DFT results

Formula; Symmetry; System; Method; Remark; Result; lab value
Tl6Si5; R-3c; -; GGA-PBEsol; -; lowest optical phonon at the zone centre (negative if imaginary) 20.18 cm⁻¹; -
TlKRb₂I₄; P2/m, no. 10; -2.4% uniaxial strain along [100]; r²SCAN; -; "lowest optical phonon at the zone centre (negative if imaginary) 22.17 cm⁻¹; mean electronic relative permittivity 3.142; long-wavelength refractive index (mean over directions) 1.773"; -
In₈PAs₆Sb; R3m, no. 160; -; r²SCAN; -; calculated band gap 0.00 eV; -
Al₆RhGe₂; P6̄2m, no. 189; -; GGA-PBEsol; -; "density 4.637 g/cm³; mean distance to the nearest neighbour 2.545 Å; lattice constant a 6.715 Å; lattice constant c 3.761 Å; mean distance from the Rh site to its 9 nearest neighbours 2.538 Å"; -
scheelite-type MoCaO₄; -; -; DD-RSH-CAM; -; calculated band gap 6.47 eV; band gap = 4.76 eV (single crystal, optical absorption edge)
CaAl2Ge2O8; P-3; -; SevenNet-l3i5 (machine-learned potential); -; volume 14.2 Å³/atom; -
AlKRb₂F₆; P3̄m1, no. 164; -; r²SCAN; -; volume 20.5 Å³/atom; -
Sc2CdSi2; P4/mbm; -; LDA; -; formation energy -0.73 eV/atom; -
Zn₃Mg₂Se₃TeS; Cm, no. 8; -; LDA; doubtful; hole mass (harmonic mean over directions) 0.577 m_e; -
Ni3Sn; P63/mmc; -1.2% uniaxial strain along [1-100]; r²SCAN; -; "density of states within about 0.2 eV of the Fermi level 0.568 states/eV per atom; energy relative to the unstrained cell 1.315 meV/atom; uniaxial stress, positive in tension -2.800 GPa"; -
SnInAg₂Ba; Imm2, no. 44; -; r2SCAN-L; doubtful: it includes the strain energy of another functional's geometry; formation energy -0.35 eV/atom; -
Au₂ScYGe₂; P3m1, no. 156; -; HSE; -; volume 19.7 Å³/atom; -
Pd₈VNb; Cmmm, no. 65; -; HSE; -; density of states within about 0.2 eV of the Fermi level 0.604 states/eV per atom; -
ZnZrMg; P4/nmm, no. 129; -; r²SCAN; without LO-TO splitting; highest zone-center phonon 243 cm-1; -
InHfSb; P4/nmm; -; r2SCAN+SOC; -; volume 24.1 Å³/atom; -
ZnCdGa4O8; C2/m; -; HSE; -; volume 10.8 Å³/atom; -